According to DFT-r2SCAN, Br6In2NaY (space group R3, #146) (shear strain of +3.6% between the [0001] and [11-20] directions) has an average nearest-neighbor distance of 2.895 Å, a shortest center-to-vertex distance in the Br coordination polyhedron of 2.771 Å and a maximum first-shell Br–neighbour separation r_max of 3.463 Å.
According to r2SCAN+rVV10, C2N2Se2Sn (space group P-1, #2) (remark: without LO-TO splitting) has a highest optical phonon frequency at Γ of 2137 cm⁻¹.
According to BEEF-vdW, AsCaP (space group P2_1/m, #11) has an average volume per atom of 23 Å³/atom.
At the r2SCAN+SOC level, Al4InNPAs3 (space group Cm) shows a ΔH_f of -0.6 eV per atom.
When unstrained Mg (P63/mmc) is measured, the volume is 23.79 Å³/atom (diffraction). At the WC level, alpha-Mg ([11-20] axis strained uniaxially by -3.6%) shows an average volume per atom of 22 Å³/atom.
At the DFT-PBEsol level, ordered TiTa0.5Nb0.5Ge2As2 (space group I4mm, #107) shows a calculated E_g of 0.0 eV.
At the DFT-r2SCAN level, Cs4IP (space group R-3m, #166) shows a cell length a of 6.276 Å, a lattice parameter c of 30.06 Å, a density ρ of 3.350 g/cc and an average nearest-neighbor distance of 3.579 Å.
At the DFT-PBEsol level, AgPtVW (space group Pmmm, #47) shows an average DOS within approximately ±0.2 eV of the Fermi level of 1.006 states/eV per atom, a mean carrier speed at the Fermi energy of 3.299 10⁵ m/s, a polycrystalline shear modulus in the Voigt-Reuss-Hill approximation of 95.20 GPa, a Hill-averaged Young's modulus of 252.7 GPa, an unscreened plasma energy averaged over polarisation directions of 5.185 eV and a (ρλ)_avg over directions of 7.598 10⁻¹⁶ Ω m².
According to DFT-r2SCAN, ordered In0.5Ga0.5P0.5Sb0.5 (space group R3m, #160) (remark: without LO-TO splitting) has a highest optical phonon frequency at Γ of 344 cm⁻¹.
At the MACE-MPA-0 (machine-learned potential) level, ordered Cd0.25Hg0.25Zn0.5S (space group R3m, #160) (-4.5% [11-20] uniaxial strain, lateral dimensions fixed) (remark: without LO-TO splitting) shows a highest optical phonon frequency at Γ of 327 cm⁻¹.
According to DFT (LDA), L12 HfPt3 (space group Pm-3m, #221) (biaxially strained by -2.25% in the (001) plane) (remark: without LO-TO splitting) has a highest optical phonon frequency at Γ of 189 cm⁻¹.
According to r2SCAN+D3(BJ), Al4AsIn2P5 (space group P3m1, #156) has a lowest zone-centre optic mode frequency (negative when imaginary) of 42.59 cm⁻¹, a mean electronic dielectric constant ε_∞ of 8.091, a n_∞ (orientational average) of 2.845 and a birefringence (n_e − n_o) of 0.031.
At the DFT-HSE06 level, Ba2OSnSr (space group P4/mmm, #123) shows an average volume per atom of 31 Å³/atom.
According to r2SCANh, LiS3V (space group Cm, #8) has a calculated lowest direct bandgap of 1.963 eV.
According to PET-OMat-S (machine-learned potential), GeSi5 (space group I-4m2, #119) (under 2 GPa) has an average lattice thermal conductivity at room temperature of 61.92 W m-1 K-1, a 300 K lattice thermal conductivity (LTC) transverse to the c axis of 69.22 W m-1 K-1, a phonon thermal conductivity along the c-axis at room temperature of 47.34 W m-1 K-1 and an average lattice thermal conductivity of the isotopically pure crystal at room temperature of 68.37 W m-1 K-1.
According to DFT (LDA), PScSe (space group I4/mmm, #139) (remark: doubtful: the k-mesh, or the interpolation on it, may be too coarse) has an average DOS within approximately ±0.2 eV of the Fermi level of 0.132 states/eV per atom.
In the lab, unstrained SiTa2 (Al2Cu type, tetragonal, I4/mcm) shows a = 6.157, c = 5.039 Å. In the lab, unstrained SiTa2 (tetragonal, I4/mcm) shows a density of 13.54 g/cm³ (theoretical density). At the DFT-r2SCAN level, SiTa2 (space group I4/mcm, #140) (biaxially strained by +1.5% in the (001) plane) shows a cell length a of 6.264 Å, a lattice parameter c of 4.990 Å, a density ρ of 13.23 g/cc, an average nearest-neighbor distance of 2.601 Å, a shortest center-to-vertex distance in the Ta coordination polyhedron of 2.654 Å and a maximum first-shell Ta–neighbour separation r_max of 3.313 Å.
At the DFT (LDA) level, MgSc2Zr (space group P4/mmm) shows an average volume per atom of 22 Å³/atom.
In the lab, MgP2Si (I-42d) shows a band gap of 2.2 eV. According to DFT (LDA), chalcopyrite MgP2Si has a calculated lowest direct bandgap of 1.269 eV.
At the DFT-r2SCAN level, NbTiZn2 (space group P4/mmm, #123) (+2% [100] uniaxial strain, lateral dimensions fixed) shows an average DOS within approximately ±0.2 eV of the Fermi level of 0.626 states/eV per atom, a mean carrier speed at the Fermi energy of 4.126 10⁵ m/s, an elastic strain energy of 3.828 meV per atom and a uniaxial stress σ (positive in tension) of 3.906 GPa.
At the HISS level, inverse perovskite Er3InN shows a calculated E_g of 0.0 eV.
According to DFT-PBEsol, ordered Hf0.5Zr0.5O2 (space group Cmmm, #65) (biaxially strained by +1.5% in the (100) plane) has a lowest zone-centre optic mode frequency (negative when imaginary) of 104.0 cm⁻¹, an average lattice thermal conductivity at room temperature of 13.67 W m-1 K-1 and an average lattice thermal conductivity of the isotopically pure crystal at room temperature of 13.77 W m-1 K-1.
At the DFT-PBEsol level, BaF5Y (space group P4/mmm, #123) (biaxially strained by -1.5% in the (001) plane) shows an average volume per atom of 14 Å³/atom.
According to DFT-r2SCAN, ordered In0.5Ga0.5Sb0.75As0.25 (space group C2, #5) has an average distance from As to its 4 nearest neighbors of 2.580 Å and an average distance from Sb to its 4 nearest neighbors of 2.740 Å.